Pd$_{13}$Sn$_2$ in P$\bar{1}$, triclinic, (1 0 0) surface plane, 9.0 Å thick
functional: HSE06
calculated band gap: 0.0 eV

MgNi$_3$ in P6$_3$/mmc, hexagonal
functional: v2-sregTM
electronic DOS in a window of about ±0.2 eV centered on the Fermi energy: 0.777 states/eV per atom
spin polarisation in the vicinity of the Fermi level: -60.16 %
largest local magnetic moment (spin contribution): 0.460 μ_B

Zr4GeC2As in P-6m2
functional: PBEsol
electronic DOS in a window of about ±0.2 eV centered on the Fermi energy: 0.366 states/eV per atom
Hill shear modulus: 97.96 GPa
E$_{VRH}$: 244.6 GPa
c$_{11}$: 267.0 GPa
c$_{12}$: 90.14 GPa
c$_{13}$: 117.1 GPa

ZnO2 in Pa-3, Li substituting for Zn, 1 in 16
functional: r2SCAN+rVV10
energy of substitution: -0.3 eV

Li$_4$CaSb$_2$ in R$\bar{3}$m, rhombohedral, (11$\bar{2}$0) surface plane, 9.3 Å thick
functional: r2SCAN+rVV10
electron affinity: 2.8 eV

ZrTi$_4$Co in P4/mmm, tetragonal, (1 1 0) surface plane, 8.4 Å thick
functional: MACE-MPA-0 (machine-learned potential)
E$_{surf}$: 1.6 J/m2

MgZnSe2 in Cm, neutral Se vacancy (site 5 of 8), 32-atom cell
functional: optB86b-vdW
calculated widest band gap in the vicinity of the Fermi level: 1.795 eV
calculated energy separation between the highest filled and lowest empty states: 1.795 eV

CaPdNi$_3$B in P6/mmm, hexagonal
functional: vdW-DF3-opt2
electronic DOS in a window of about ±0.4 eV centered on the Fermi energy: 0.569 states/eV per atom

Sc$_3$InN$_4$ in Pmmn, orthorhombic
functional: HSE12
calculated minimum vertical band gap: 2.047 eV

Fe$_7$Al$_4$Ge$_6$ in Im$\bar{3}$m, cubic, cobalt dopant on an iron site (6-fold site), 1 out of 14
functional: r²SCAN
remark: doubtful
electronic DOS in a window of about ±0.4 eV centered on the Fermi energy: 0.407 states/eV per atom
spin polarisation in the vicinity of the Fermi level: -50.71 %
net μ$_{spin}$ per cell: 17.86 μ_B
largest local magnetic moment (spin contribution): 1.901 μ_B

Au$_7$Al$_5$ in C2/m, monoclinic, silver dopant on a gold site (next to 4 Al and 9 Au), 1 out of 21
functional: r2SCAN+SOC
remark: doubtful: it includes the strain energy of another functional's geometry
energy of substitution: 0.1 eV

Mg3La3Au2In in P-62m
functional: PBEsol
V/N: 25 Å³/atom

TaCaNO2 in I4/mcm, tetragonal
functional: HSE06
calculated band gap: 2.3 eV
measured: TaCaNO2 (alloy, Pnma): band gap = 2.44 eV

SnGe9 in Cm, In substituting for Ge (site 4 of 5), 1 in 27
functional: WC
remark: doubtful: it includes the strain energy of another functional's geometry
energy of substitution: 0.5 eV

HfTi$_2$N in Cmmm, orthorhombic, (1 0 0) surface plane, 4.6 Å thick
functional: r²SCAN
electronic DOS in a window of about ±0.2 eV centered on the Fermi energy: 1.265 states/eV per atom

BaCaO2(010) slab in Pnma, 5.5 Å thick film
functional: HSEsol
electron affinity: 0.9 eV

hexagonal perovskite Ba$_5$Nb$_4$O$_{15}$, tantalum dopant on a niobium site (3-fold site), 1 out of 4
functional: MACE-MPA-0 (machine-learned potential)
energy of substitution: -0.9 eV

LiGaS$_2$ in I$\bar{4}$2d, tetragonal
functional: SCAN+rVV10
average electron effective mass: 0.37 m₀

BaIrPdO6 in P312, (11-20) surface, 7.8 Å film
functional: MACE-MPA-0 (machine-learned potential)
E$_{surf}$: 0.8 J/m2

scheelite-type BaWO$_4$, ruthenium dopant on a tungsten site, 1 out of 8
functional: BLYP
net μ$_{spin}$ per cell: 2.003 μ_B
largest local magnetic moment (spin contribution): 1.054 μ_B

YWO$_4$ in Cmmm, orthorhombic, (0 1 0) surface plane, 13.8 Å thick
functional: r²SCAN
electronic DOS in a window of about ±0.2 eV centered on the Fermi energy: 0.477 states/eV per atom

V$_5$Se$_4$ in I4/m, tetragonal, silicon dopant on a vanadium site (12-fold site), 1 out of 15
functional: PET-MAD-S 1.6 (machine-learned potential)
energy of substitution: 0.6 eV

Sr$_2$Ni$_4$Mg$_3$Zn$_3$ in Cmmm, orthorhombic
functional: AM05
remark: doubtful: it includes the strain energy of another functional's geometry
mixing energy relative to SrNi$_2$Zn$_3$ and SrNi$_2$Mg$_3$ in the P6/mmm structure: 13.12 meV/atom

MgSO4 in I41/amd, (110) surface, 11.6 Å film
functional: PBEsol
electron affinity: 2.7 eV